Calculated properties

Calculations on Ba2Sr3Pd (space group Immm) with r²SCAN yield a lattice constant a of 4.503 Å, a lattice constant b of 6.053 Å, a lattice constant c of 22.51 Å, a density of 3.486 g/cm³, a mean distance to the nearest neighbour of 3.492 Å and a mean distance from Pd to its 6 nearest neighbours of 3.042 Å.
Calculations on zircon-type ScVO4 (space group I41/amd) with HSE06 yield a lattice constant a of 6.789 Å, a lattice constant c of 6.110 Å, a density of 3.772 g/cm³, a mean distance to the nearest neighbour of 1.768 Å and a mean distance from V to its 4 nearest neighbours of 1.694 Å. Measurements on it find a = 6.779, c = 6.132 Å (powder X-ray diffraction) and a density of 3600 kg/m³.
With r²SCAN, we obtain for hcp Ti a lattice constant a of 2.936 Å, a lattice constant c of 4.634 Å, a density of 4.594 g/cm³, a mean distance to the nearest neighbour of 2.871 Å and a mean distance from Ti to its 12 nearest neighbours of 2.904 Å. As measured, it has a = 2.95, c = 4.67 Å (hcp) and a density of 4540 kg/m³, or 4.54 g/cm³ (at STP).
With r²SCAN, we obtain for YNi4In (space group No. 216) a lattice constant a of 6.994 Å, a density of 8.514 g/cm³, a mean distance to the nearest neighbour of 2.599 Å and a mean distance from Ni to its 6 nearest neighbours of 2.473 Å. When YNi4In (F-43m) is measured, a = 7.034 Å (MgCu4Sn type).
Calculations on Zr2Al3 (space group No. 43) with r²SCAN yield a lattice constant a of 9.586 Å, a lattice constant b of 13.94 Å, a lattice constant c of 5.565 Å, a density of 4.705 g/cm³, a mean distance to the nearest neighbour of 2.732 Å and a mean distance from Zr to its 13 nearest neighbours of 3.104 Å. Measurements on Zr2Al3 (Fdd2) find a = 9.601, b = 13.91, c = 5.578 Å (on the paper's own axes) and a density of 4.7 g/cm³ (X-ray density).
With r²SCAN, we obtain for Y5P (space group No. 166) a lattice constant a of 3.766 Å, a lattice constant c of 45.75 Å, a density of 4.215 g/cm³, a mean distance to the nearest neighbour of 3.168 Å and a mean distance from P to its 6 nearest neighbours of 2.728 Å.
Calculations on a sheet of ordered GaTe0.5Se0.5 with r2SCAN+D3(BJ) yield a lattice constant a of 3.916 Å, a mean distance to the nearest neighbour of 2.497 Å and a height between the outermost atoms of 4.845 Å.
With r²SCAN, we obtain for MgPt2Si2 (space group Cmcm) a lattice constant a of 6.861 Å, a lattice constant b of 5.450 Å, a lattice constant c of 8.788 Å, a density of 9.513 g/cm³, a mean distance to the nearest neighbour of 2.512 Å and a mean distance from Pt to its 4 nearest neighbours of 2.444 Å.
With r²SCAN, we obtain for La2Pd2Ag (space group No. 65) a lattice constant a of 4.207 Å, a lattice constant b of 14.97 Å, a lattice constant c of 3.898 Å, a density of 8.098 g/cm³, a mean distance to the nearest neighbour of 2.880 Å and a mean distance from Ag to its 2 nearest neighbours of 2.819 Å.
Calculations on CuAl2-type AgIn2 with r²SCAN yield a lattice constant a of 6.857 Å, a lattice constant c of 5.741 Å, a density of 8.305 g/cm³, a mean distance to the nearest neighbour of 2.933 Å and a mean distance from Ag to its 10 nearest neighbours of 2.945 Å. Experimentally, AgIn2 (I4/mcm) has a = 6.883, c = 5.615 Å (CuAl2 type).
With HSE06, we obtain for ZnIn2GeAs4 (space group No. 121) a lattice constant a of 5.897 Å, a lattice constant c of 11.75 Å, a density of 5.424 g/cm³, a mean distance to the nearest neighbour of 2.504 Å and a mean distance from As to its 4 nearest neighbours of 2.552 Å.
Calculations on ordered InP0.5As0.25Sb0.25 (space group No. 82) with HSE06 yield a lattice constant a of 6.112 Å, a lattice constant c of 12.18 Å, a density of 5.238 g/cm³, a mean distance to the nearest neighbour of 2.604 Å and a mean distance from In to its 4 nearest neighbours of 2.647 Å.